Simulation summary

monoclinic HfZrS₃Te (space group P2/m), antimony on the hafnium site (Sb_Hf) (4-fold site), 1/4 substitution | r2SCAN+D3(BJ)-ATM | calculated gap between filled and empty levels: 0.000 eV
cubic V₃Ni (space group Pm-3n), bismuth on the nickel site (Bi_Ni), 1/8 substitution | HSE06 | density of states within about 0.4 eV of the Fermi level: 0.745 states/eV per atom
orthorhombic InGa₄As₂Sb₃ (space group F222), zinc on the gallium site (Zn_Ga) (site 2 of 2), 1/12 substitution | HSE06 (remark: doubtful: it includes the strain energy of another functional's geometry) | substitution energy: 0.68 eV
(101) tetragonal Hf₅SnSb₂ surface (space group I4/mcm), thickness t = 10.0 Å | PBEsol | density of states within about 0.2 eV of the Fermi level: 0.874 states/eV per atom
cubic Fr₂KYBr₆ (space group Fm-3m) | SG4 (remark: doubtful: it includes the strain energy of another functional's geometry) | formation energy: -1.87 eV/atom
(100) tetragonal YFeSi surface (space group P4/nmm), thickness t = 6.0 Å | PBEsol+SOC | surface energy: 1.90 J/m2
tetragonal Rh₂NiZn₄ (space group I4/mmm), gold on the zinc site (Au_Zn), 1/16 substitution | vdW-DF2 | density of states within about 0.4 eV of the Fermi level: 0.315 states/eV per atom
(010) orthorhombic In₂VO₅ surface (space group Cmcm), thickness t = 10.7 Å | PBEsol (remark: doubtful) | work function: 4.78 eV
Sc2CuGe2 (space group C2/m) | MACE-MPA-0 (machine-learned potential) (remark: without LO-TO splitting) | highest zone-center phonon: 244 cm-1
triclinic Ag₂InGaSeTe₃ (space group P1) | r2SCAN | transverse speed of sound in a polycrystal: 1.651 km/s | elastic Debye temperature: 176.2 K
cubic Mg₃Gd (space group Fm-3m), calcium on the gadolinium site (Ca_Gd), 1/8 substitution | r2SCAN (remark: not the ground state) | substitution energy: 0.00 eV
(100) tetragonal LaAgO surface (space group P4/nmm), thickness t = 6.0 Å | MS0 | ionization potential: 2.31 eV
monoclinic NaLiH₆Si₄O₁₂ (space group Cc) | r2SCAN+D3(BJ) (remark: doubtful: it includes the strain energy of another functional's geometry) | formation energy: -2.21 eV/atom
trigonal Cd₂ZnSe₃ (space group P3m1) | HSE06 | calculated widest gap near the Fermi level: 1.591 eV | calculated gap between filled and empty levels: 1.591 eV [lab value: Cd2ZnSe3 (alloy, P63mc): band gap = 1.99 eV (295 K, photoluminescence)]
(001) tetragonal Ta₅Mo₂ surface (space group I4/mmm), thickness t = 11.4 Å | r2SCAN | surface energy: 3.05 J/m2
rhombohedral lanthanum aluminum oxide, carbon on the aluminum site (C_Al), 1/8 substitution | HSE06 | calculated gap between filled and empty levels: 2.345 eV | net spin moment of the cell: 1 μB | largest spin moment on one atom: 0.251 μB
InGa3Se4, neutral Ga vacancy (site 1 of 3) in a sheet, 32-atom cell | HSE06 (remark: doubtful) | work function: 6.09 eV
MoRh2Co (space group I4/mmm), (100) surface, 3.8 Å film | r2SCAN | density of states within about 0.2 eV of the Fermi level: 1.050 states/eV per atom | largest spin moment on one atom: 2.042 μB
monoclinic Cd₄SnGeO₈ (space group C2/m), neutral germanium self-interstitial (Geᵢ), supercell of 28 atoms | r2SCAN+rVV10 | calculated widest gap near the Fermi level: 0.712 eV | calculated gap between filled and empty levels: 0.712 eV
tetragonal VMn₅Ga₄ (space group P4/mmm) | WC (remark: doubtful: it includes the strain energy of another functional's geometry) | formation energy: -0.12 eV/atom
orthorhombic calcium silicon nitride (space group Pna2₁), carbon on the nitrogen site (C_N) (site 1 of 2), 1/16 substitution | r2SCAN+D3(BJ)-ATM | calculated widest gap near the Fermi level: 2.626 eV | calculated gap between filled and empty levels: 0.943 eV [lab value: undoped CaSiN2 (orthorhombic, Pbca): optical gap = 4.16 eV (approximate value, diffuse reflection spectrum)]
monoclinic In₄Ga₃AlSb₈ (space group Cm), tin on the gallium site (Sn_Ga) (site 2 of 3), 1/6 substitution | LDA (remark: doubtful: it includes the strain energy of another functional's geometry) | substitution energy: 0.61 eV
tetragonal Rh₄Pt₅ (space group I4/mmm) | PET-MAD-S 1.6 (machine-learned potential) | elastic constant C44: 106.5 GPa | Poisson's ratio (Hill average): 0.329 | longitudinal speed of sound in a polycrystal: 4.517 km/s | transverse speed of sound in a polycrystal: 2.281 km/s | elastic Debye temperature: 311.3 K
tetragonal La₃ScSn₁₂ (space group P4/mmm), neutral interstitial nitrogen atom (Nᵢ), supercell of 32 atoms | r2SCAN+SOC (remark: doubtful) | density of states within about 0.4 eV of the Fermi level: 0.498 states/eV per atom